Computed values

At the HSE03+SOC level, Cr3Si-type Nb3Rh shows a mean atomic volume of 16.9 Å³/atom. In experiments on Nb3Rh (Pm-3n), the volume is 16.73 Å³/atom (diffraction).
At the SevenNet-l3i5 (machine-learned potential) level, Sr2CN2F2 (P-3m1) (-1% uniaxial strain parallel to [1-100]) shows a mean atomic volume of 17.3 Å³/atom.
At the r²SCAN level, Cu3AuAg8 (C2/m) shows a mean atomic volume of 15.9 Å³/atom.
According to DFT-LDA, Ag3SO4F (P-43m) (-1% uniaxial strain parallel to [110]) has a mean atomic volume of 13.0 Å³/atom.
At the B3LYP level, SnGe5Se5Te (P3m1) (at a pressure of 1.5 GPa) (remark: doubtful: it relaxed to a cell whose proportions differ from the given one's by over 8%) shows a mean atomic volume of 26.8 Å³/atom.
At the r2SCAN-L level, tantalum zirconium nitride (Ta3ZrN4) (P-6m2) shows a mean atomic volume of 11.2 Å³/atom.
According to r2SCAN+D3(BJ), TaPt2SSe5 (P3m1) (+1.6% biaxial strain in the (0001) plane) has a mean atomic volume of 21.6 Å³/atom.
At the PET-OMAD-S (machine-learned potential) level, barium calcium silicide (Ba2CaSi6) (R-3) shows a mean atomic volume of 23.5 Å³/atom.
According to PET-MAD-S 1.6+D3(BJ) (machine-learned potential), Hg4SeSPo2 (I-4) has a mean atomic volume of 32.2 Å³/atom.
At the WC level, Be2SnGeAs4 (I-4) (+1% biaxial strain in the (001) plane) shows a mean atomic volume of 21.1 Å³/atom.
At the r²SCAN level, barium calcium phosphide (BaCa2P2) (P-3m1) shows a mean atomic volume of 30.9 Å³/atom.
According to HSE, Cu2HgSnSTe3 (Cm) (at a pressure of 4.5 GPa) has a mean atomic volume of 26.0 Å³/atom.
According to WC, La2SbTe (P4/mmm) has a mean atomic volume of 33.1 Å³/atom.
At the HSE level, the Zr-Sc-Fe-Pd compound ZrScFePd (I4/mmm) (remark: doubtful) shows a mean atomic volume of 17.9 Å³/atom.
According to GGA-PBEsol, pseudowollastonite-type SrSiO3 (ε_biax = -0.8% in the (100) plane) has a mean atomic volume of 14.6 Å³/atom. In experiments on unstrained SrSiO3 (C2/c), the volume is 14.92 Å³/atom (293 K, diffraction).
According to HSE, B2 ZrCo (Pm-3m) (remark: not the ground state) has a mean atomic volume of 17.0 Å³/atom. As measured, ZrCo (Pm-3m) has a volume of 16.29 Å³/atom (diffraction).
At the r²SCAN level, Pd2B (Pnnm) (+1% uniaxial strain along [001]) shows a mean atomic volume of 12.7 Å³/atom. In the lab, unstrained Pd2B (Pnnm) shows a volume of 12.47 Å³/atom (diffraction).
According to r2SCAN+rVV10, hcp Fe (ε_biax = +1.5% in the (11-20) plane) has a mean atomic volume of 10.0 Å³/atom. In the lab, unstrained Fe (Im-3m) shows a volume of 11.76 Å³/atom (298 K, diffraction).
According to MACE-MPA-0 (machine-learned potential), Mn2FeCoAl8 (I4/mmm) has a mean atomic volume of 12.7 Å³/atom.
At the PET-OMAD-S (machine-learned potential) level, titanium aluminum gallium carbide (Ti6AlGaC2) (Fm-3m) shows a mean atomic volume of 14.1 Å³/atom.
According to MACE-MPA-0 (machine-learned potential), the Dy-Sc compound DySc4 (I4/mmm) has a mean atomic volume of 26.0 Å³/atom.
At the r²SCAN level, L1₂-ordered Pt3Ag (+1% uniaxial strain parallel to [110]) shows a mean atomic volume of 15.7 Å³/atom. When unstrained Pt3Ag (Pm-3m) is measured, the volume is 14.83 Å³/atom (diffraction).
At the PET-OMat-S (machine-learned potential) level, barium lutetium oxide (BaLu2O4) (Fd-3m) shows a mean atomic volume of 16.9 Å³/atom.
According to rigid-ion Morse (force field), BaSr2MgSi2O8 (P-3m1) has a mean atomic volume of 13.6 Å³/atom.
According to HISS, the Ta-Pd compound Ta8Pd (I4/mmm) has a mean atomic volume of 17.6 Å³/atom.
According to GGA-PBEsol, Y3GaO6 (R3) has a mean atomic volume of 12.9 Å³/atom.
At the GGA-PBEsol level, In2Ga2AsSb3 (Pmm2) (ε_biax = -1% in the (100) plane) shows a mean atomic volume of 29.6 Å³/atom.
According to SevenNet-l3i5 (machine-learned potential), the Y-Co-Ga compound Y3Co2Ga (P4/mmm) has a mean atomic volume of 20.2 Å³/atom.
According to PET-MAD-S 1.6 (machine-learned potential), LaNi2PN (Cmcm) has a mean atomic volume of 13.6 Å³/atom.
At the r²SCAN level, molybdenum nitride (Mo2N) (P63/mmc) shows a mean atomic volume of 12.0 Å³/atom. As measured, Mo2N (I41/amd) has a volume of 11.76 Å³/atom (diffraction).
At the AM05 level, the Sc-Rh-Zn-Cd compound ScRhZnCd3 (R3m) shows a mean atomic volume of 17.8 Å³/atom.
According to r2SCAN+rVV10, vanadium selenide (V3Se2) (I4/mmm) has a mean atomic volume of 16.5 Å³/atom.